## Bi₂MnTiO₆ (P2₁)
r2SCAN results
ΔH_f: -2.03 eV/atom

## Sn₄S₅ (I4/m)
G0W0 from r²SCAN results
inelastic lifetime τ of 2 eV electrons in the G0W0 approximation: 11.1 fs
λ_IMFP of electrons at an energy of 2 eV (G0W0): 6.5 nm
λ_IMFP of electrons at an energy of 5 eV (G0W0): 1.1 nm
inelastic lifetime τ of 2 eV holes in the G0W0 approximation: 6.6 fs
hole IMFP at 2 eV (G0W0): 1.8 nm

## Be₂Si₂C₃ (I4̄m2), carriers: electrons
PBEsol, with the gap widened to HSE06's results
electronic part of the relative permittivity after widening the bandgap to that of HSE06: 6.7
static dielectric constant ε_0 with a scissor correction to the HSE06 gap: 12.4

## BaTaN2 (P4/nmm)
r2SCAN results
density: 8.35 g/cc
energy above the lowest-energy combination of other phases: 151 meV per atom
cohesive energy (E_coh): 6.07 eV/atom
DOS at E_F: 0.57 per eV per atom

## Ba2AgBiTi4O12 (Amm2)
r²SCANh results
atomic volume: 12.7 Å³/atom

## (101̄2) YAlGe surface (P6₃/mmc)
r2SCAN results
surface energy σ: 0.98 J m-2

## ScNiAl2 (P4/mmm)
r2SCAN results
remark: the magnetic order is undecided
total magnetic moment per atom: 0.10 μB per atom

## (011̄2) Ca₃(BO₃)₂ surface (R3̄c)
r2SCAN results
surface energy σ: 0.85 J m-2

## (C₂H₆)(CH₄)(HCl)₂(PClF₂) (P1)
HSE06 results
computed bandgap energy: 6.82 eV

## Ge₈Se₇S (P1̄), wavelength: 670, thickness: 2500, diameter: 30, bias: 5, gap: HSE06, bands: semilocal, hole mobility: 60, shift: -0.2
HSE06, with r²SCAN's spin-orbit correction and a shift set by hand results
remark: with an input set by hand
computed photodiode band gap: 1.19 eV

## LuAlO3 (P63/mmc)
r2SCAN results
atomic volume: 11.3 Å³/atom

## (100) Tl₂Ta₃NbO₁₁ surface (C222₁)
r2SCAN results
surface energy σ: 0.76 J m-2

## Heusler Ru₂TiSn (Fm3̄m), temperature: 300
Boltzmann equation in r²SCAN+rVV10 results
average κ_lat (r2SCAN+vdW, 300 K): 21.1 W m⁻¹ K⁻¹
lattice thermal conductivity along the least conductive direction at room temperature (BTE, r2SCAN): 21.08 W m⁻¹ K⁻¹
κ_L anisotropy (max/min) at room temperature from the r²SCAN phonon BTE: 1.00
mean phonon Γ/ω at room temperature (r2SCAN BTE): 0.28 %
off-diagonal share of the lattice thermal conductivity at room temperature from r2SCAN Boltzmann transport: 0.82 %

## WSe₂ (P6̄m2)
HSE06+D3 results
atomic volume: 20.8 Å³/atom
experimental value: WSe2 (P63/mmc): volume 20.15 Å³/atom (diffraction)

## Zn₂NI (Pbca), temperature: 300
Boltzmann equation in r²SCAN+rVV10 results
mode-averaged phonon linewidth normalized by frequency at room temperature in r2SCAN with van der Waals corrections: 7.0 %
wave-like tunneling fraction of the lattice thermal conductivity at room temperature from r2SCAN with van der Waals corrections: 35 %

## Y₂Si₂O₇ (Cm)
r2SCAN results
computed minimum vertical gap between the valence and conduction bands: 4.74 eV